First-principles data

At the r2SCAN level, Zr6AlO [R-3] shows a volume of 19.8 Å³ per atom.

According to r2SCAN, LuPtP [P-6m2] has a calculated band gap of 0.00 eV.

At the HSE06 level, CoPdPt3Ni4 [Fmm2] shows a density of states within about 0.4 eV of the Fermi level of 0.384 states/eV per atom, a spin polarisation near the Fermi level of -28.93 % and a largest spin moment on one atom of 2.372 μB.

At the HSE06 level, the (100) surface of TaVMo [P4/nmm] (6.2 Å film) shows a calculated band gap of 0.00 eV.

According to MS1, a Pt2GaSi(001) slab [P2_1/m] (film 12.5 angstroms in thickness) has a density of states within about 0.2 eV of the Fermi level of 0.315 states/eV per atom.

At the WC level, cadmium incorporated on the vanadium sublattice in tetragonal zircon bismuth vanadium tetraoxide [I4_1/amd] (1-in-6 replacement) (remark: doubtful: it includes the strain energy of another functional's geometry) shows a substitution energy of 10.56 eV.

At the HSE06 level, a ZnHfN2(11-20) slab [P3m1] (film 4.8 angstroms in thickness) shows a calculated band gap of 2.67 eV.

At the HSE06 level, BaAgSi [P6_3/mmc] (remark: doubtful: it includes the strain energy of another functional's geometry) shows a formation energy of -0.26 eV per atom.

According to optPBE-vdW, a CaAu2GaAl(100) slab [P4/nmm] (film 4.3 angstroms in thickness) (remark: doubtful: it includes the strain energy of another functional's geometry) has a surface energy of 0.88 J/m².

According to PBEsol, a neutral nickel vacancy defect in MnNi2Al4 [R-3m] (28-site supercell, all Δμ = 0 relative to the elemental phases) has a formation energy of 2.16 eV.

At the PBEsol level, silicon incorporated on the aluminum sublattice in MnAl2 [Fddd] (25% Si doping) shows a density of states within about 0.4 eV of the Fermi level of 0.536 states/eV per atom, a spin polarisation near the Fermi level of -53.84 %, a net spin moment of the cell of 1 μB and a largest spin moment on one atom of 0.645 μB.

At the BEEF-vdW level, In substituting for Bi (7-fold site) in BiNbO4 [P-1] (1 in 4) (remark: doubtful: it includes the strain energy of another functional's geometry) shows a substitution energy of -0.18 eV.

At the r2SCAN level, the (010) surface of Hf2PtGe2 [C2/m] (8.1 Å film) shows a mean distance to the nearest neighbour of 2.593 Å, a distance between the film's outermost nuclei of 6.816 Å and a shortest distance between two atoms of 2.397 Å.

According to r2SCAN, the (11-20) surface of CsRbAuCl [R3m] (12.0 Å film) has an ionization energy of 4.69 eV.

According to r2SCAN+rVV10, chromium incorporated on the aluminum sublattice (6-fold site) in sillimanite (Al2SiO5) (1-in-8 replacement) has a substitution energy of 2.42 eV.

According to r2SCAN, BaMgSi [Pnma] has a volume of 27.9 Å³ per atom. In experiments on BaMgSi (P4/nmm), the volume is 27.88 Å³/atom (diffraction).